DFT results

crystal	symmetry	system	experimental value	method	remark	result
CaFe2O4-type O4SrY2	-	temperature: 300	thermal conductivity 7.6 W/(m K) (polycrystal, 99% dense, 300 K, laser flash with DSC heat capacity)	Boltzmann equation in r²SCAN	-	mean lattice thermal conductivity at 300 K by the Boltzmann equation in r2SCAN 4.41 W/(m K); lattice thermal conductivity in its worst direction at 300 K by the Boltzmann equation in r2SCAN 2.87 W/(m K); ratio of the best direction's lattice thermal conductivity to the worst's at 300 K by the Boltzmann equation in r2SCAN 2.48; mean width of the phonons, as a share of their frequency, in r2SCAN at 300 K 2.4 %; share of the lattice thermal conductivity that is tunnelling between modes at 300 K by the Boltzmann equation in r2SCAN 10.64 %
triclinic Li4Nb3O12Te	No. 1	(001) surface plane	-	r2SCAN	-	surface energy 0.6 J/m2
CsLiZnO2	I-4m2	-	-	r²SCAN+rVV10	-	volume 15 Å³/atom
CsAuCl4	C2/c	-	-	rev-vdW-DF2	-	volume 31 Å³/atom
rhombohedral Bi3Sc4Se	No. 166	spin-orbit: if heavy	-	the Boltzmann equation for a metal (on r²SCAN's electron-phonon coupling, with PBEsol's spin-orbit correction)	-	phonon-limited resistivity at 300 K 63.22 μΩ cm; phonon-limited resistivity at 300 K along the best direction in r2SCAN, with any correction for spin-orbit coupling 50.13 μΩ cm; ratio of the highest to the lowest resistivity by direction in r2SCAN, with any correction for spin-orbit coupling 2.64; mean free path of electrons at 300 K in r2SCAN, with any correction for spin-orbit coupling 5.4 nm; Drude lifetime of the electrons at 300 K in r2SCAN, with any correction for spin-orbit coupling 11.6 fs; resistivity at 300 K of a square wire 8 nm wide in r2SCAN, with any correction for spin-orbit coupling 77.1 μΩ cm
monoclinic Cs2O5Ti2	No. 12	(001) surface plane	-	r2SCAN	-	surface energy 0.2 J/m2
monoclinic Ge2NiZr2	No. 12	(10-1) surface plane, without spin polarization	-	r2SCAN	-	work function 4.0 eV
Ca4As2O9	P-3c1	temperature: 300	-	Boltzmann equation in PET-MAD, on a structure that the potential relaxed and DFT didn't	-	mean lattice thermal conductivity at 300 K by the Boltzmann equation in a learned potential 1.94 W/(m K); lattice thermal conductivity in its best direction at 300 K by the Boltzmann equation in a learned potential 2.27 W/(m K); lattice thermal conductivity in its worst direction at 300 K by the Boltzmann equation in a learned potential 1.78 W/(m K); ratio of the best direction's lattice thermal conductivity to the worst's at 300 K by the Boltzmann equation in a learned potential 1.27; mean lattice thermal conductivity with one isotope of each element at 300 K by the Boltzmann equation in a learned potential 1.99 W/(m K); mean width of the phonons, as a share of their frequency, at 300 K by the Boltzmann equation in a learned potential 5.39 %
trigonal Mg4Nb2O9	No. 165	-	-	r2SCAN	-	mean screening shift of O 1s 1.79 eV
cubic CaMo2O4	No. 227	-	-	r²SCAN+U	-	net moment 0.0 μB/atom
wurtzite GaAs	P63mc	(21-30) surface	GaAs (zinc-blende, F-43m): surface energy 0.86 J/m² ((110) face)	r2SCAN	-	surface energy 0.6 J/m2
monoclinic InNaO8W2	No. 13	-	-	DD-r²SCANH with spin-orbit coupling	-	theoretical band gap 5.8 eV
CaWO4	I41/a	-	-	r²SCAN+U	-	theoretical band gap 4.7 eV
monoclinic CdCu2S2Se2Si	No. 5	-	-	r2SCAN	-	lattice thermal conductivity along a at 300 K by the Boltzmann equation in r2SCAN 3.05 W/(m K); lattice thermal conductivity along b at 300 K by the Boltzmann equation in r2SCAN 3.37 W/(m K); lattice thermal conductivity along c at 300 K by the Boltzmann equation in r2SCAN 3.53 W/(m K); free path beyond which half of the heat is carried at 300 K by the Boltzmann equation in r2SCAN 123.7 nm; mean lattice thermal conductivity with one isotope of each element at 300 K by the Boltzmann equation in r2SCAN 3.31 W/(m K); share of the heat-carrying phonons' scattering that is by four-phonon collisions at 300 K by the Boltzmann equation in r2SCAN 15.1 %
monoclinic As3Ge2Si	No. 12	-	-	r²SCAN+rVV10	-	density 4.71 g/cm³; energy above competing phases 4 meV/atom; cohesive energy 3.76 eV/atom
cubic MgMo2O4	No. 227	-	-	r²SCAN+U+rVV10, with HSE06's ε∞	-	highest vibration at Γ, with the longitudinal shift 658 cm⁻¹; largest principal refractive index 2.23
orthorhombic Ga3Mg3Zn2	No. 63	-	-	Meep, on r²SCAN	-	wire-grid extinction ratio at 365 nm 30.2 dB; wire-grid transmittance at 365 nm 79 %
rhombohedral CaF6Mn	No. 148	-	-	HSE06	relaxed again to an a axis 7% longer than its try's	highest vibration at Γ, without the longitudinal shift, in HSE06 653 cm⁻¹; strength of the strongest infrared line in HSE06 1422 km/mol per formula unit; strength per volume of all the infrared lines in HSE06 23.62 km/mol per Å³; share of the strongest infrared line in the strength of all, in HSE06 48 %; frequency of the strongest infrared line in HSE06 601 cm⁻¹
hexagonal InN3Y4	No. 194	-	-	HSE06	-	theoretical band gap 0.0 eV
trigonal Co3Fe2Ga	No. 164	-	-	r2SCAN	-	ratio of the second-greatest to the greatest of the three principal plasma energies 1; share of sunlight that a flat surface absorbs 40 %; transmittance of daylight through a film 10 nm thick 20 %; plasmonic quality −ε1/ε2 at 633 nm 0.21; reflectance at 633 nm 61 %; contrast of the reflectance between polarisations at 633 nm 2 points
Pb3SnTe4	R3m	-	-	Boltzmann equation in r²SCAN+rVV10	-	share of the lattice thermal conductivity that is tunnelling between modes at 300 K by the Boltzmann equation in r2SCAN 9.94 %; ratio of the lattice thermal conductivity in r2SCAN with dispersion forces at 300 K in the best direction to that in the worst 1.02; lattice thermal conductivity in r2SCAN with dispersion forces at 300 K in the worst direction 1.56 W/(m K); mean width of the phonons, as a share of their frequency, in r2SCAN with dispersion forces at 300 K 5.0 %; mean lattice thermal conductivity at 300 K by the Boltzmann equation in r2SCAN 1.57 W/(m K)
monoclinic Fe3Si2Zr	No. 12	-	-	r2SCAN	-	net moment 0.0 μB/atom
orthorhombic B2CaO4	No. 60	-	-	r²SCAN+rVV10	-	shear modulus 43 GPa; Young's modulus 111 GPa
cubic Ni7Tc	No. 225	(111) surface plane	-	r2SCAN	-	surface energy 2.1 J/m2